Calculated properties

compound; space group; case; theory; computed bandgap [eV]; experimental value
B4CrMo2Ti; Amm2; -; GGA-PBE; 0.00; -
Ba2ZrTiO6; Fm-3m; at 20 GPa; r²SCAN; 3.15; Ba2ZrTiO6 (alloy, Pm-3m) at ambient pressure: band gap = 3.3 eV (diffuse reflectance)